Q: What does r²SCAN+rVV10 give for trigonal WB₂PSe₃ (P-3m1)?
A: The volume per atom is 17 Å^3/atom.

Experiment gives FeSe (P4/nmm) a volume of 19.68 Å³/atom (293 K, diffraction).
Q: What does r²SCAN+rVV10 give for β-FeSe (P4/nmm)?
A: The volume per atom is 21 Å^3/atom.